With GGA-PBE, we obtain for Ag3BiSe3 (space group R3c, no. 161) a cell volume per atom of 25.7 Å³ per atom.
With GGA-PBEsol, we obtain for KInP2S7 (space group C2) (-1.5% biaxial strain in the (010) plane) a cell volume per atom of 24.2 Å³ per atom. In experiments on unstrained KInP2S7 (C2), the volume is 24.74 Å³/atom (diffraction).
Calculations on InSnTe2 (space group P4/mmm, no. 123) (ε_biax = +0.5% in the (001) plane) with MACE-MPA-0 (machine-learned potential) yield a cell volume per atom of 32.3 Å³ per atom.
Calculations on LiRhPtBi (space group F-43m) (at 6 GPa) with PET-OMat-S (machine-learned potential) yield a cell volume per atom of 16.2 Å³ per atom.
Calculations on hexagonal diamond (carbon) with AM05 yield a cell volume per atom of 5.7 Å³ per atom. In the lab, it shows a volume of 5.66 Å³/atom (diffraction).
Calculations on Cr2Ag10Al3 (space group Immm, no. 71) with GGA-PBE yield a cell volume per atom of 17.0 Å³ per atom.
With PET-MAD-S 1.6 (machine-learned potential), we obtain for GeSi2C2 (space group R3m) (-0.8% biaxial strain in the (0001) plane) a cell volume per atom of 12.3 Å³ per atom.
With PET-MAD-S 1.6+D3(BJ) (machine-learned potential), we obtain for Sn2CO2 (space group I-4m2) (at 3 GPa) a cell volume per atom of 13.8 Å³ per atom.
With CHGNet 0.3.0 (machine-learned potential), we obtain for cobalt(II) selenide (space group P6_3/mmc, no. 194) (ε_[0001] = +1.5%, uniaxial) (remark: doubtful: it relaxed to a cell whose proportions differ from the given one's by over 8%) a cell volume per atom of 14.3 Å³ per atom. As measured, unstrained CoSe (P63/mmc) has a volume of 15.12 Å³/atom (diffraction).
Calculations on Pb2SSe (space group R-3m, no. 166) with PET-OMat-S (machine-learned potential) yield a cell volume per atom of 28.5 Å³ per atom.
Calculations on Cs2AlGaS4 (space group C2) (+1.2% biaxial strain in the (001) plane) with rev-vdW-DF2 yield a cell volume per atom of 31.4 Å³ per atom.
With PET-OMat-S (machine-learned potential), we obtain for AgCuAl3 (space group P2/m) a cell volume per atom of 16.5 Å³ per atom.
Calculations on Eu2ZnAl3 (space group R-3m) with MACE-MPA-0 (machine-learned potential) yield a cell volume per atom of 21.7 Å³ per atom.
With PET-OMAD-S (machine-learned potential), we obtain for HfZr2TaN4 (space group P3m1, no. 156) a cell volume per atom of 11.3 Å³ per atom.
With PET-MAD-S 1.6 (machine-learned potential), we obtain for Ba2OI2 (space group Ibam, no. 72) a cell volume per atom of 36.3 Å³ per atom.
Calculations on Pd2Pb (space group P6_3/mmc, no. 194) with GGA-PBE yield a cell volume per atom of 19.4 Å³ per atom.